Ga2AlN3 in Imm2, No. 44, biaxially strained by -1% in the (001) plane | M06 | calculated smallest direct gap 4.489 eV; vs measured: Ga2AlN3 (alloy, P63mc): band gap 4.09 eV (film, photoluminescence peak)
Ca2SnGeSe4 in P2/m, No. 10 | HSE06 | calculated smallest direct gap 1.496 eV
LaZrNbO6 in P312 | HSE06 | calculated smallest direct gap 5.396 eV
SrBaO4 in C2, No. 5, lattice parameters set to SrCaO4 values | DD-r²SCANH | calculated smallest direct gap 5.669 eV
Sc3GaN4 in Cmmm, No. 65 | HSE12s | calculated smallest direct gap 1.772 eV
ZrTi2SnS8 in P2/m, +0.75% biaxial strain in the (001) plane | HSE12s | calculated smallest direct gap 1.284 eV
InGa2P2As in I-4m2, No. 119, under 1.5 GPa | HSE12 | calculated smallest direct gap 2.000 eV
Rb2Li2ZnCdSe4 in C222, No. 21 | evGW0@PBEsol | calculated smallest direct gap 3.044 eV